{"formula": "orthorhombic C4NbTiW2", "sg": "Pmm2", "case": "at 15 GPa", "xc": "PBEsol", "density of states N(E) averaged over approximately E_F ± 0.2 eV [states/eV per atom]": 0.655}
{"formula": "tetragonal CuS", "sg": "P42/mmc", "xc": "LDA", "density of states N(E) averaged over approximately E_F ± 0.2 eV [states/eV per atom]": 0.388, "mean Fermi velocity ⟨v_F⟩ [10⁵ m/s]": 6.304}
{"formula": "tetragonal Al2CoRu", "sg": "P4/mmm", "xc": "PBE", "density of states N(E) averaged over approximately E_F ± 0.2 eV [states/eV per atom]": 0.564, "mean Fermi velocity ⟨v_F⟩ [10⁵ m/s]": 4.241}
{"formula": "tetragonal Bi2Pt", "sg": "I4/mmm", "case": "+2% biaxial strain in the (001) plane, other dimensions held", "xc": "optB88-vdW", "density of states N(E) averaged over approximately E_F ± 0.2 eV [states/eV per atom]": 0.471, "strain energy E_s [meV per atom]": 8.003, "average of the two in-plane principal stresses (tension taken as positive) [GPa]": 2.246}
{"formula": "Ni2SeS", "sg": "P-6m2", "xc": "AM05", "density of states N(E) averaged over approximately E_F ± 0.2 eV [states/eV per atom]": 0.663, "mean Fermi velocity ⟨v_F⟩ [10⁵ m/s]": 3.623}
{"formula": "tetragonal HNiSnSr", "sg": "P4/nmm", "case": "+1.2% biaxial strain in the (100) plane", "xc": "vdW-DF2", "density of states N(E) averaged over approximately E_F ± 0.2 eV [states/eV per atom]": 0.343}
{"formula": "tetragonal FeS", "sg": "P4/nmm", "xc": "rev-vdW-DF2", "density of states N(E) averaged over approximately E_F ± 0.2 eV [states/eV per atom]": 0.527, "mean Fermi velocity ⟨v_F⟩ [10⁵ m/s]": 3.087, "polarization-averaged intraband plasma energy [eV]": 3.062, "intraband plasma frequency ω_p (E ∥ ab) [eV]": 3.682, "Drude ħω_p (c-axis component) [eV]": 1.006, "⟨ρλ⟩ (orientational average) [10⁻¹⁶ Ω m²]": 19.17}
{"formula": "tetragonal C2TaV", "sg": "P4/mmm", "xc": "PBEsol", "density of states N(E) averaged over approximately E_F ± 0.2 eV [states/eV per atom]": 0.493, "mean Fermi velocity ⟨v_F⟩ [10⁵ m/s]": 5.286, "shear modulus (VRH average) [GPa]": 226.1, "aggregate Young's modulus Y (VRH) [GPa]": 551.6, "C11 [GPa]": 622.9, "C12 [GPa]": 244.1}
{"formula": "Cs2AuInI6", "sg": "P4/mmm", "xc": "PBE", "density of states N(E) averaged over approximately E_F ± 0.2 eV [states/eV per atom]": 0.125}
{"formula": "cubic AgCu2In", "sg": "F-43m", "case": "at 8 GPa", "xc": "r²SCAN", "density of states N(E) averaged over approximately E_F ± 0.2 eV [states/eV per atom]": 0.247, "mean Fermi velocity ⟨v_F⟩ [10⁵ m/s]": 13.65}
{"formula": "CoNi3Si4", "sg": "Pm", "xc": "r²SCAN", "density of states N(E) averaged over approximately E_F ± 0.2 eV [states/eV per atom]": 0.244}
{"formula": "InAlSb2", "sg": "Amm2", "case": "+3% shear strain between [100] and [010]", "xc": "PBE+D3(BJ)", "remark": "doubtful: it relaxed to a cell whose proportions differ from the given one's by over 8%", "density of states N(E) averaged over approximately E_F ± 0.2 eV [states/eV per atom]": 0.355, "strain energy E_s [meV per atom]": 1.815, "τ_shear [GPa]": 0.815}
{"formula": "hexagonal AlP3Sc2", "sg": "P-6m2", "xc": "rSCAN", "density of states N(E) averaged over approximately E_F ± 0.2 eV [states/eV per atom]": 0.159}
{"formula": "hcp Co", "sg": "P63/mmc", "case": "at 5 GPa", "xc": "r²SCAN", "density of states N(E) averaged over approximately E_F ± 0.2 eV [states/eV per atom]": 0.708, "spin polarization ratio near the Fermi energy [%]": -68.49, "maximum atom-resolved spin moment [μB]": 1.869, "observed": "Co (P63/mmc) at ambient pressure: ordered moment 1.71 μB (powder, for Co)"}
{"formula": "trigonal Fe2Mn", "sg": "P-3m1", "case": "-4.5% biaxial strain in the (0001) plane, other dimensions held", "xc": "PBEsol", "density of states N(E) averaged over approximately E_F ± 0.2 eV [states/eV per atom]": 1.412, "mean Fermi velocity ⟨v_F⟩ [10⁵ m/s]": 3.344}
{"formula": "NiAs-type CoS", "sg": "P63/mmc", "xc": "PBEsol", "density of states N(E) averaged over approximately E_F ± 0.2 eV [states/eV per atom]": 0.801, "mean Fermi velocity ⟨v_F⟩ [10⁵ m/s]": 2.976}
{"formula": "MgSn2Cd2S5", "sg": "Imm2", "case": "+1.6% biaxial strain in the (010) plane", "xc": "PBEsol", "density of states N(E) averaged over approximately E_F ± 0.2 eV [states/eV per atom]": 0.137, "strain energy E_s [meV per atom]": 4.660, "average of the two in-plane principal stresses (tension taken as positive) [GPa]": 2.277}
{"formula": "Co2PdNi2", "sg": "R-3m", "case": "at 5 GPa", "xc": "PBEsol", "density of states N(E) averaged over approximately E_F ± 0.2 eV [states/eV per atom]": 1.185, "spin polarization ratio near the Fermi energy [%]": -72.47, "maximum atom-resolved spin moment [μB]": 1.838}
{"formula": "cubic BH4InS", "sg": "F-43m", "case": "on the lattice of InBSF4", "xc": "r²SCAN", "density of states N(E) averaged over approximately E_F ± 0.2 eV [states/eV per atom]": 0.178}
{"formula": "cubic Ce3Sn", "sg": "Pm-3m", "case": "on the lattice of La3Sn", "xc": "r²SCAN", "density of states N(E) averaged over approximately E_F ± 0.2 eV [states/eV per atom]": 1.782, "mean Fermi velocity ⟨v_F⟩ [10⁵ m/s]": 1.344, "spin polarization ratio near the Fermi energy [%]": 63.94, "maximum atom-resolved spin moment [μB]": 1.378}
{"formula": "TiNbCSi", "sg": "R3m", "case": "at 10 GPa", "xc": "PBEsol", "density of states N(E) averaged over approximately E_F ± 0.2 eV [states/eV per atom]": 0.579, "mean Fermi velocity ⟨v_F⟩ [10⁵ m/s]": 4.249}
{"formula": "C1b MnPtSb", "xc": "LDA", "density of states N(E) averaged over approximately E_F ± 0.2 eV [states/eV per atom]": 0.245, "mean Fermi velocity ⟨v_F⟩ [10⁵ m/s]": 8.091, "spin polarization ratio near the Fermi energy [%]": 99.12, "maximum atom-resolved spin moment [μB]": 3.608, "observed": "ordered moment 4.02 μB (for Mn, the spin part alone, by x-ray magnetic circular dichroism)"}
{"formula": "hexagonal CsCuI3", "sg": "P63/mmc", "xc": "r²SCAN", "density of states N(E) averaged over approximately E_F ± 0.2 eV [states/eV per atom]": 0.719}
{"formula": "cubic AuS", "sg": "F-43m", "xc": "PW91", "density of states N(E) averaged over approximately E_F ± 0.2 eV [states/eV per atom]": 0.831, "mean Fermi velocity ⟨v_F⟩ [10⁵ m/s]": 5.164, "energy relative to wurtzite [meV per atom]": -3.62}